Computed values

We ran r2SCAN+rVV10 on C₄O₆Ti₇ (space group R-3m, rhombohedral) and found that its volumetric mass density is 4.29 g/cm³, its ΔE vs. competing phases is 151 meV atom⁻¹, its energy of cohesion is 6.98 eV atom⁻¹ and its density of states at the Fermi level is 0.05 per eV per atom.

We ran PBE on KTaH6 (space group P-4m2) (no spin) and found that its calculated Eg (direct) is 0.52 eV.

We ran r2SCAN on Sc₂OsTl intermetallic (space group P4/mmm, tetragonal) and found that its total magnetic moment per atom is 0.00 μ_B/atom.

When C₂EuN₂S₂ (space group C2/c, monoclinic) is calculated with r2SCAN, the volumetric mass density is 3.45 g/cm³, the ΔE vs. competing phases is 198 meV atom⁻¹ and the energy of cohesion is 5.24 eV atom⁻¹.

When I₆SbSc₃ (space group Cm, monoclinic) is calculated with rev-vdW-DF2, the volumetric mass density is 4.40 g/cm³.

We ran r2SCAN+U on the cesium chromium fluoride CsCrF₆ (space group R3m, rhombohedral) and found that its volumetric mass density is 2.75 g/cm³ and its ΔE vs. competing phases is 32 meV atom⁻¹.

When CsO₁₂Se₂Ta₃ (space group P-3m1, trigonal) is calculated with HSE06, the formation energy from the elements is -2.20 eV atom⁻¹.

As measured, TlCuThSe3 (Cmcm) has a volume of 26.79 Å³/atom (100 K, diffraction). We ran PBE on TlCuThSe3 (space group Cmcm) and found that its mean atomic volume is 28.4 Å³/atom.

When PSU (space group I4/mmm, tetragonal) is calculated with r2SCAN+rVV10, the incompressibility is 92 GPa.

We ran r2SCAN+rVV10 on Cl₄O₂OsTl₂ (space group I4/mmm, tetragonal) and found that its volumetric mass density is 6.12 g/cm³, its ΔE vs. competing phases is 49 meV atom⁻¹ and its energy of cohesion is 3.73 eV atom⁻¹.

We ran r2SCAN+rVV10 on BeCl₄Hg₃Te₂ (space group Cm, monoclinic) (NSP calculation) and found that its mean atomic volume is 28.0 Å³/atom.

When the scandium cobalt silicide Sc₂Co₃Si (space group P6₃/mmc, hexagonal) is calculated with r2SCAN, the formation energy from the elements is -0.52 eV atom⁻¹.